[GGA-PBE] Ta2O5 [No. 65], at p = 7.5 GPa: average volume per atom = 13.7 Å^3/atom; vs experimental value: Ta2O5 (Pmmm) at ambient pressure: volume = 12.73 Å³/atom (diffraction)
[LDA (VWN)] TiVO4, sheet: electronic DOS in a window of about ±0.2 eV centered on the Fermi energy = 0.578 states/eV per atom, spin polarization P close to the Fermi level = 98.40 %, maximum site-projected spin moment = 0.815 Bohr magnetons
[DFT-LDA] InScP2 [No. 123]: electronic DOS in a window of about ±0.2 eV centered on the Fermi energy = 0.357 states/eV per atom, average band velocity magnitude at EF = 5.436 10⁵ m/s
[MACE-MPA-0 (machine-learned potential)] TaNb7P8 [Fmm2]: frequency of the lowest Γ-point optical mode (negative values denote imaginary frequencies) = 90.81 cm-1
[rSCAN] Mo3TiC4 [No. 156]: electronic DOS in a window of about ±0.2 eV centered on the Fermi energy = 0.465 states/eV per atom
[GGA-PBEsol] Al4P2AsSb [No. 25], -3% isotropic strain within the (010) plane: frequency of the lowest Γ-point optical mode (negative values denote imaginary frequencies) = 64.41 cm-1
[GGA-PBEsol] spinel Ti2LiO4 [No. 227]: average volume per atom = 10.5 Å^3/atom; vs experimental value: volume = 10.55 Å³/atom (diffraction)
[SevenNet-l3i5 (machine-learned potential)] RhMnGe [No. 189], ε_[1-100] = -3%, uniaxial: energy difference ΔE with respect to the unstrained lattice = 4.692 meV per atom, uniaxial tensile stress (negative in compression) = -3.189 GPa